Computed values

DFT (PBE) predicts that cubic Sc$_3$AlN$_4$ in Pm$\bar{3}$m has an atomic volume of 10.9 A^3/atom. When unstrained BN (P63/mmc) is measured, the volume is 9.04 Å³/atom (diffraction). rev-vdW-DF2 gives h-BN in P6$_3$/mmc ((0001) plane strained biaxially by -1%) an atomic volume of 8.7 A^3/atom. DFT (PBEsol) gives hexagonal Ti$_4$ZnGaC$_2$ in P$\bar{6}$m2 an atomic volume of 13.4 A^3/atom. DFT (PBE) gives tetragonal PtNi$_2$ in I4/mmm (uniaxially strained by -1.6% along [110]) an atomic volume of 12.6 A^3/atom. Experimentally, TiSi2 (Fddd) has a volume of 14.14 Å³/atom (diffraction). DFT (r2SCAN) predicts that C54-TiSi$_2$ has an atomic volume of 14.0 A^3/atom. DFT (r2SCAN) predicts that tetragonal Ti$_8$N$_5$ in P$\bar{4}$m2 ((100) plane strained biaxially by +0.75%) has an atomic volume of 11.7 A^3/atom. As measured, GeTe (Fm-3m) has a volume of 26.81 Å³/atom (diffraction). DFT (PBE) predicts that cubic GeTe in Fm-3m has an atomic volume of 27.0 A^3/atom. DFT (PBEsol) gives tetragonal Sb$_2$S$_2$Te in I4/mmm (4 GPa) an atomic volume of 23.2 A^3/atom. In the lab, ZrO2 (P21/c) shows a volume of 11.72 Å³/atom (diffraction). DFT (PBE) predicts that anatase-type ZrO$_2$ has an atomic volume of 14.7 A^3/atom. PET-OMat-S (machine-learned potential) gives TbIrSi2 in Immm an atomic volume of 18.0 A^3/atom. PET-OMat-S (machine-learned potential) gives tetragonal La$_2$AsN in P4/mmm an atomic volume of 24.7 A^3/atom. PET-OMat-S (machine-learned potential) predicts that ZrTiCr2Fe2 in Amm2 (-1% biaxial strain in the (010) plane) has an atomic volume of 13.5 A^3/atom. DFT (PBE) gives tetragonal HfSnSe$_4$ in P$\bar{4}$m2 (2 GPa) an atomic volume of 24.9 A^3/atom. r2SCAN+D3(BJ) predicts that hexagonal BiTeCl in P6$_3$mc ((0001) plane strained biaxially by +0.8%) has an atomic volume of 33.1 A^3/atom. DFT (PBE) gives cubic Al$_4$Sb$_3$As in P$\bar{4}$3m an atomic volume of 28.5 A^3/atom. DFT (PBEsol) gives orthorhombic Tl$_2$Ga$_2$SeTe$_3$ in Cmmm an atomic volume of 28.5 A^3/atom.